VPd6In [P4/mmm] by HISS -> calculated band gap E_g 0.00 eV
Sc2Hf2O7 [C2/m] by SevenNet-l3i5 (machine-learned potential) -> frequency of the lowest Γ-point optical mode (negative values denote imaginary frequencies) 36.46 1/cm
orthorhombic Ca₃ZnO₄ [Cmmm, No. 65], uniaxial strain ∥ [001]: -2.4% by optB88-vdW -> E_strain 4.056 meV per atom, σ (uniaxial, tension positive) -4.198 GPa
trigonal CaCd₂Sb₂ [P3̄m1, No. 164], at 6 GPa by DFT (r2SCAN) -> unit-cell edge length a 4.536 Å, unit-cell edge length c 7.293 Å, mass per unit volume 6.496 g/cc, mean nearest-neighbour distance 2.872 Å, minimum first-shell coordination distance d_min of Cd 2.813 Å, d_max from Cd to its first coordination shell 3.225 Å; vs lab value: CaCd2Sb2 (P-3m1) at ambient pressure: a = 4.649, c = 7.597 Å (diffraction)
D019 Fe₃Ga, (101̄0) in-plane biaxial strain of -0.8% by DFT (r2SCAN) -> total magnetic moment per atom 1.85 μB/atom
rhombohedral Cs₃K₂AgSb₂ [R3̄m, No. 166] by r²SCAN+SOC -> CBM effective mass 0.21 mₑ
triclinic Rb₄H₄TeS₃ [P1, No. 1], lattice fixed to that of K₄H₄TeS₃ by hybrid DFT (HSE06) -> calculated band gap E_g 2.15 eV
triclinic Ru₃As₁₀P₂ [P1̄, No. 2] by hybrid DFT (HSE06) -> frequency of the highest optical mode at Γ in the computed cell 409.3 1/cm, RuP₄–RuAs₄ mixing energy (P1̄ endmembers as reference) 23.75 meV per atom
trigonal ordered WS₁.₂₅Se₀.₇₅ [P3m1, No. 156] by rVV10 -> unit-cell edge length a 3.263 Å, unit-cell edge length c 25.50 Å, mass per unit volume 7.999 g/cc, mean nearest-neighbour distance 2.486 Å
wurtzite InSb [P6₃mc, No. 186], applied [11̄00]–[0001] shear of +3.6% by hybrid DFT (HSE06) (remark: doubtful: the gap is so narrow that the bands may be crossed or inverted) -> calculated minimum vertical band gap 0.157 eV; vs lab value: unstrained InSb (zincblende, F-43m): band gap = 0.18 eV (298 K)
tetragonal SrYGa [I4/mmm, No. 139] by DFT-PBEsol -> volume 30.7 Å^3/atom
rhombohedral Ga₃AlN₃P [R3m, No. 160], (0001) in-plane biaxial strain of +1% by DFT (r2SCAN) -> volume 13.4 Å^3/atom
orthorhombic BaAgAuS₂ [Cmme, No. 67] by optPBE-vdW -> heat of formation -1.01 eV atom⁻¹
monoclinic NaPbCl₃ [Pm, No. 6] by optB86b-vdW -> CBM effective mass 0.73 mₑ
cubic Hf₃MoN [Pm3̄m, No. 221] by hybrid DFT (HSE06) (remark: doubtful: it includes the strain energy of another functional's geometry) -> heat of formation -0.66 eV atom⁻¹
AlGa4NPAs3 [Cm] by DFT-PBEsol -> frequency of the highest optical mode at Γ in the computed cell 564.8 1/cm, Ga₅NPAs₃–Al₅NPAs₃ mixing energy (Cm endmembers as reference) 29.05 meV per atom
tetragonal AgCuHgGeTe₄ [I4̄, No. 82] by hybrid DFT (HSE06) -> heat of formation -0.21 eV atom⁻¹
CaZnSSe [P-4m2] by DFT-PBEsol -> volume 26.0 Å^3/atom
tetragonal MgZnAl [I4mm, No. 107] by hybrid DFT (HSE06) -> frequency of the lowest Γ-point optical mode (negative values denote imaginary frequencies) 126.5 1/cm
tetragonal AgCu₅ [P4/mmm, No. 123], uniaxial strain ∥ [110]: +1.5% by PET-OMAD-S (machine-learned potential) (remark: without LO-TO splitting) -> ω_max(Γ) 245 1/cm
monoclinic Sn₃Si₅GeC₃ [Cm, No. 8], (001) in-plane biaxial strain of +1.5% by PET-OMAD-S (machine-learned potential) -> E_strain 5.534 meV per atom, mean in-plane stress (negative in compression) 3.200 GPa
orthorhombic Al₃As₂Sb [Imm2, No. 44] by DFT-PBEsol -> CBM effective mass 0.32 mₑ
Ga2NP [P3m1] by PET-MAD-S 1.6 (machine-learned potential) -> frequency of the lowest Γ-point optical mode (negative values denote imaginary frequencies) 71.11 1/cm
orthorhombic CsRb₃Sr₂Ca₂As₄ [Fmm2, No. 42] by r²SCAN+D3(BJ) -> directionally averaged hole effective mass (harmonic mean) 0.981 mₑ
trigonal SrMg₂N₂ [P3̄m1, No. 164], (0001) in-plane biaxial strain of -1% by r²SCAN0 -> volume 13.9 Å^3/atom
ZnTaNO2 [I4/mcm] by DFT (r2SCAN) -> heat of formation -1.57 eV atom⁻¹
tetragonal AuPd₂In₃ [P4/mmm, No. 123] by DFT (r2SCAN) -> ρ_0λ along c 12.64 10⁻¹⁶ Ω m²
HfPd2Au [I4/mmm] by HISS -> volume 16.4 Å^3/atom
arsenopyrite-type FeAsTe by N12 (remark: without LO-TO splitting) -> ω_max(Γ) 345 1/cm
CdI2-type VI₂ by GAM -> largest local magnetic moment (spin contribution) 2.803 μB
monoclinic Ba₂CN₂BrCl [Cm, No. 8] by SevenNet-0+D3(BJ) (machine-learned potential) -> Voigt–Reuss–Hill shear modulus 8.67 GPa, VRH-averaged elastic modulus E 23.89 GPa, frequency of the highest optical mode at Γ in the computed cell 2020 1/cm, Ba₂CN₂Br₂–Ba₂CN₂Cl₂ mixing energy (C2/m endmembers as reference) 5.339 meV per atom, Poisson's ratio from the Hill-averaged bulk and shear moduli 0.378, v_L (polycrystal) 3.342 km/s
triclinic AgSeO₄ [P1̄, No. 2] by MACE-MPA-0 (machine-learned potential) -> volume 16.9 Å^3/atom